DFT results

With MS2, we obtain for cubic CdO in Fm-3m a DOS near E<sub>F</sub> (about ±0.4 eV) of 0.293 states/eV per atom.
Calculations on MoAsP in Pca21 (2 + 2 superlattice) with PBEsol yield a volume of 16 Å3/atom.
In the lab, Pt3Sn (Pm-3m) shows a formation enthalpy of -200 kJ/mol (give or take 0.022, at 298 K, by direct calorimetry). Calculations on L12 Pt<sub>3</sub>Sn in Pm-3m with LAK yield a ΔH<sub>f</sub> of -0.3 eV/atom.
Calculations on tetragonal Mn<sub>3</sub>RhTi<sub>4</sub> in P4/mmm with r2SCAN-L yield a reflectance (589 nm) of 59.02 %, a 589 nm refractive index of 4.680, an extinction coefficient κ (λ = 589 nm) of 3.663, a 193 nm refractive index of 0.750 and an extinction coefficient κ (λ = 193 nm) of 2.376.